First-principles data

Q: What does HSE06 give for Zr5NbC5 [C2/m] (+1.5% uniaxial strain along [001])?
A: The volume per atom is 13.7 Å³/atom.

Q: What does HSE06 give for intermetallic Ag₃Pd₂Sn [C2, monoclinic] (external pressure of 2.5 GPa)?
A: The volume per atom is 16.9 Å³/atom.

Task: estimate the BLYP result for the strontium niobium selenide SrNbSe₃ [Pm-3m, cubic].
Answer: volume per atom 28.0 Å³/atom

Task: estimate the CAM-B3LYP result for CsCdCl₂Br [P4/mmm, tetragonal].
Answer: volume per atom 31.4 Å³/atom

Task: estimate the r²SCAN result for the hafnium magnesium titanium arsenide HfMgTi₂As₂ [I4mm, tetragonal].
Answer: volume per atom 17.6 Å³/atom

Q: What does r²SCAN give for intermetallic Mg₂RuPdZn [Imm2, orthorhombic]?
A: The volume per atom is 16.7 Å³/atom.

Q: What does r²SCAN give for Mg₂Pb₃GeSn₂S₈ [C2/m, monoclinic]?
A: The volume per atom is 23.2 Å³/atom.

Task: estimate the GGA-PBEsol result for LiCdInSe3 [Cm] (+2% biaxial strain in the (010) plane).
Answer: volume per atom 27.2 Å³/atom

Task: estimate the PET-OMat-S (machine-learned potential) result for LuCu5 [P6/mmm].
Answer: volume per atom 14.5 Å³/atom

Task: estimate the SevenNet-l3i5 (machine-learned potential) result for MoSbF6 [R-3] (remark: doubtful: it relaxed to a cell whose proportions differ from the given one's by over 8%).
Answer: volume per atom 18.1 Å³/atom

Q: What does BEEF-vdW give for intermetallic PdCu₄ [Immm, orthorhombic]?
A: The volume per atom is 13.1 Å³/atom.
As measured, PdCu4 (P42/m) has a volume of 12.44 Å³/atom (diffraction).

Q: What does GGA-PBEsol give for intermetallic Mn₃Fe₂Co₂ [Cm, monoclinic]?
A: The volume per atom is 10.6 Å³/atom.

Q: What does GGA-PBEsol give for CrRu6Sn [P4/mmm]?
A: The volume per atom is 13.9 Å³/atom.

Q: What does PET-OMAD-S (machine-learned potential) give for the silver aluminum titanium sulfide AgAlTiS₄ [C2, monoclinic]?
A: The volume per atom is 22.0 Å³/atom.

Q: What does MACE-MPA-0 (machine-learned potential) give for the vanadium titanium silicide VTiSi₄ [F222, orthorhombic] ((001) plane strained biaxially by -3%)?
A: The volume per atom is 12.6 Å³/atom.

Q: What does PET-OMAD-S (machine-learned potential) give for TiZr3S6Se2 [R-3m]?
A: The volume per atom is 22.1 Å³/atom.

Task: estimate the r²SCAN result for CoIn2 [Cmc21] (at 7.5 GPa).
Answer: volume per atom 18.6 Å³/atom
Experimentally, CoIn2 (Fddd) at ambient pressure has a volume of 18.46 Å³/atom (diffraction).

Q: What does r2SCAN+rVV10 give for Ni2CoCuIn8 [P422]?
A: The volume per atom is 18.3 Å³/atom.

Q: What does HSE06+D3 give for C₈H₇NS₂ [P2₁, monoclinic]?
A: The volume per atom is 11.6 Å³/atom.

Task: estimate the r²SCAN result for Y₂Co₂CIn₂ [C2/m, monoclinic] (external pressure of 2.5 GPa).
Answer: volume per atom 18.2 Å³/atom

Q: What does BLYP give for HfWMn4 [P-3m1]?
A: The volume per atom is 13.6 Å³/atom.

Task: estimate the r²SCAN result for Bi₂InO₄F [C2/m, monoclinic] ((001) plane strained biaxially by +1.6%).
Answer: volume per atom 14.4 Å³/atom

Task: estimate the GAM result for BaPbCl4 [P4/mmm].
Answer: volume per atom 32.2 Å³/atom

Q: What does r²SCAN give for lead hafnate [I4/m, tetragonal] (external pressure of 5 GPa)?
A: The volume per atom is 15.3 Å³/atom.
Experimentally, PbHfO3 (Pbam) at ambient pressure has a volume of 14.10 Å³/atom (100 K, diffraction).

Task: estimate the r²SCAN result for the scandium copper oxide ScCu₂O₄ [I4₁/a, tetragonal].
Answer: volume per atom 9.9 Å³/atom

Q: What does HSE06 give for Mg₂In₄AlZnSn₄ [I222, orthorhombic] ((010) plane strained biaxially by -0.5%)?
A: The volume per atom is 24.9 Å³/atom.

Q: What does r²SCAN give for SnGe4S3Te2 [R3m] (+2.4% biaxial strain in the (0001) plane)?
A: The volume per atom is 25.0 Å³/atom.

Q: What does rMS-RPBEl give for HfFeAl5 [P4/mmm]?
A: The volume per atom is 16.1 Å³/atom.

Task: estimate the SevenNet-l3i5 (machine-learned potential) result for Lu2SnO [P4/nmm] (+4.5% uniaxial strain along [110]).
Answer: volume per atom 20.8 Å³/atom

Task: estimate the r2SCAN+rVV10 result for C14 TiCr₂ [P6₃/mmc, hexagonal].
Answer: volume per atom 13.2 Å³/atom
In experiments on it, the volume is 14.05 Å³/atom (diffraction).

Task: estimate the GGA-PBEsol result for the zirconium iron nitride Zr₄FeN₂ [Cmcm, orthorhombic] (non-spin-polarized).
Answer: volume per atom 14.6 Å³/atom

Q: What does HSE06 give for the barium osmium fluoride BaOsF₆ [R-3m, rhombohedral]?
A: The volume per atom is 15.1 Å³/atom.